First-principles data

In experiments on Na0.5K0.5Cl (alloy, Fm-3m), the density is 2.0368 g/cm³ (directly measured bulk density, includes Schottky defects). r2SCAN+rVV10 predicts that rhombohedral Cl$_2$KNa [R$\bar{3}$m, rhombohedral] has a density of 2.15 g/cm³, an energy above competing phases of 18 meV/atom and a cohesive energy of 3.37 eV/atom.
DFT-r2SCAN gives YCoB2 [Pnma] (no spin) a density of 6.18 g/cm³, a cohesive energy of 5.79 eV/atom and a states at Fermi level of 0.224 per eV per atom.
r2SCAN+rVV10 gives orthorhombic ClFSn [Pnma, orthorhombic] an energy of formation of -1.83 eV per atom.
DFT-PBE predicts that LaPdIn2 [Cmcm] has an energy of formation of -0.67 eV per atom.
DFT-PBE gives rhombohedral B$_7$H$_3$O$_9$ [R3, rhombohedral] a calculated least direct gap of 5.75 eV.
DFT-r2SCAN predicts that cubic Au$_2$MgZr [Fm$\bar{3}$m, cubic] has a net moment of 0.00 μB per atom.
r2SCAN+rVV10 predicts that orthorhombic LuNiO$_3$ [Pnma, orthorhombic] has a net moment of 0.20 μB per atom.
HSE06+D3 gives monoclinic VCl$_2$·2H$_2$O [C2/m, monoclinic] a net moment of 0.00 μB per atom.
the learned potential PET-OMATPES, at its own relaxed structure and not DFT's predicts that tetragonal LaNa$_2$O$_5$V [I4/mcm, tetragonal] has a volume in a learned potential, at its own relaxed structure of 12.86 Å³ per atom, a formation energy in a learned potential, at its own relaxed structures of -2.661 eV per atom and an energy above rivals in a learned potential, at its own relaxed structures of 123 meV per atom.
When Br3CsCu2 (Cmcm) is measured, the volume is 29.52 Å³/atom (diffraction). r2SCAN+rVV10 predicts that orthorhombic Br$_3$CsCu$_2$ [Cmcm, orthorhombic] has a volume of 29.0 Å³ per atom.
r2SCAN+U predicts that monoclinic CoK$_2$O$_3$ [C2/m, monoclinic] has a largest atomic moment of 2.83 μB, a magnetisation of 0.00 T and a lead of parallel spins over the best other order of -92 meV per magnetic atom.
r2SCAN+U predicts that rhombohedral F$_6$SnV [R$\bar{3}$, rhombohedral] has a volume of 13.8 Å³ per atom.
r2SCANh predicts that cubic CsLi$_3$S$_4$Ti [P$\bar{4}$3m, cubic] has a net moment of 0.00 μB per atom.
DFT-PBE predicts that orthorhombic PtRb$_2$Se$_2$ [Immm, orthorhombic] has a volume of 30.5 Å³ per atom.
r2SCAN+rVV10 predicts that Rb2KTlTe4 [Pm] has a calculated band gap of 0.95 eV.
DFT-r2SCAN gives tetragonal Mn$_2$N$_4$Sb$_3$Th$_4$ [I4/mmm, tetragonal] a net moment of 0.00 μB per atom.
r2SCAN+rVV10 predicts that monoclinic Al$_2$Mg$_5$Po$_3$Se$_5$ [Cm, monoclinic] has a volume of 29.9 Å³ per atom.
DFT-PBE predicts that rhombohedral AlO$_3$V [R32, rhombohedral] has a density of 4.42 g/cm³, a cohesive energy of 6.19 eV/atom and a states at Fermi level of 0.66 per eV per atom.
In experiments on LaO2Rb (R-3m), the volume is 19.82 Å³/atom (diffraction). DFT-PBE gives hexagonal LaO$_2$Rb [P6$_3$/mmc, hexagonal] a volume of 20.2 Å³ per atom.
r2SCAN+rVV10 gives tetragonal Cl$_4$Cs$_2$I$_2$Pt [I4/mmm, tetragonal] a volume of 31.9 Å³ per atom.
r2SCAN+U gives tetragonal CrF$_6$Sr$_2$ [I4/mmm, tetragonal] a net moment of 0.00 μB per atom.
DFT-HSE06 predicts that NaLuBr4 [P2/c] has a calculated band gap of 5.34 eV.
DFT-r2SCAN gives RbAl2PS6 [I422] a net moment of 0.00 μB per atom.
DFT-r2SCAN predicts that W9B4P4 [P-4m2] (no spin) has an energy of formation of -0.28 eV per atom.
r2SCAN+D4 predicts that triclinic Br$_6$Nb$_2$Zr [P$\bar{1}$, triclinic] (nonmagnetic calculation) has a calculated band gap of 1.03 eV.
r2SCANh predicts that orthorhombic HfLu$_2$O$_6$Zn [Ibca, orthorhombic] has an energy of formation of -3.35 eV per atom.
DFT-r2SCAN predicts that cubic GdPt$_4$Tl [F$\bar{4}$3m, cubic] has a density of 16.97 g/cm³, an energy above competing phases of -49 meV/atom, a cohesive energy of 5.58 eV/atom and a states at Fermi level of 0.51 per eV per atom.
r2SCAN+rVV10 gives trigonal BiCaCl$_6$Cs [P312, trigonal] a net moment of 0.00 μB per atom.
DFT-r2SCAN gives monoclinic MoO$_7$P$_2$ [C2, monoclinic] a density of 3.73 g/cm³, an energy above competing phases of 20 meV/atom and a cohesive energy of 5.45 eV/atom.
DFT-PBE predicts that Cd2SiO4 [Fddd] has a density of 5.77 g/cm³, an energy above competing phases of 6 meV/atom and a cohesive energy of 4.47 eV/atom.
DFT-r2SCAN gives hexagonal SiTi$_2$V$_3$ [P6$_3$/mmc, hexagonal] (nonmagnetic calculation) a volume of 14.4 Å³ per atom.
the Bethe-Salpeter equation (on r2SCAN's bands) predicts that weberite-type Na$_2$O$_7$Te$_2$ has a binding energy of the lowest singlet exciton by the Bethe-Salpeter equation of 0.542 eV, a height of the first bright exciton above the lowest singlet of 537 meV and a separation of the lowest singlet from the first that isn't dark of 472 meV.